Simulation summary

β-Cu₂HgI₄ (I4̄2m, #121), ε_[001] = +3%, uniaxial by hybrid DFT (HSE06) -> theoretical min. direct gap 1.878 eV, strain energy 1.480 meV atom⁻¹, σ_uniaxial (tensile > 0) 0.469 GPa [expt.: Cu2HgI4 (I-42m): band gap = 1.96 eV (film, optical measurement)]